crystal & space group & theory & cell volume per atom [Å³/atom] & observed \\
\hline
Sc$_{2}$Si$_{2}$O$_{7}$ & P2$_{1}$/m & r2SCAN & 11.2 & Sc2Si2O7 (C2/m): volume 11.47 Å³/atom (diffraction) \\